At the PBE+D3(BJ) level, a sheet of WSSe (space group P-3m1) (5 layers) shows a cleaving energy of 0.60 J m-2.

According to DFT (PBE), a (001)-oriented surface of Ni₂GeSi (space group P2₁) (9.2 Å film) has a density of states N(E) averaged over approximately EF ± 0.2 eV of 0.319 states/eV per atom.

According to MACE-MPA-0 (machine-learned potential), a neutral V_Si center (site 1 of 3) in MoSi₃C₄ (space group P3m1) (32-atom cell, from the pure elements) has a defect formation energy of 6.15 eV.

According to DFT (PBE), a (110)-oriented surface of Au₂PbP₂ (space group Cmcm) (12.7 Å film) has a surface energy of 0.35 J m-2.

At the PET-OMAD-S (machine-learned potential) level, the (0001) surface of alpha-quartz GeO2 (space group P3121) (5.7 Å film) shows a surface energy of 1.71 J m-2.

At the DFT (PBE) level, a neutral Ti vacancy in ScTiN2 (space group Pmmn) (32-atom cell) shows a density of states N(E) averaged over approximately EF ± 0.4 eV of 0.200 states/eV per atom.

At the DFT (PBEsol) level, a neutral Se vacancy (next to 1 Ga and 2 In) in a sheet of InGaSe2 (48-atom cell) (remark: doubtful) shows a conduction band minimum below the vacuum level of 3.81 eV.

According to DFT (PBEsol), a (110)-oriented surface of YVO₄ (yttrium orthovanadate) (space group I4₁/amd) (10.1 Å film) has an ionization potential (IP) of 7.56 eV.

At the DFT (r2SCAN) level, Pb substituting for In (site 1 of 3) in In3Al2As4Sb (space group P1) (1 in 9) shows an a of 4.276 Å, a b lattice parameter of 6.065 Å, a length of lattice vector c of 11.35 Å, an average distance from the impurity site to the 4 nearest atoms of 2.787 Å and a per-atom volume change ΔV/V0 of 1.697 %.

At the PET-OMat-S (machine-learned potential) level, a (110)-oriented surface of hafnon (hafnium silicate) (7.0 Å film) shows a surface energy of 1.22 J m-2.

According to DFT (LDA), an I_Se center in ZrSSe (space group P3m1) (1 in 9) (remark: doubtful: it includes the strain energy of another functional's geometry) has a substitution energy E_sub of -0.23 eV.

At the MACE-MPA-0 (machine-learned potential) level, tetragonal barium titanate shows a volume of 13.4 Å³/atom. Measurements on it find a volume of 12.86 Å³/atom (diffraction).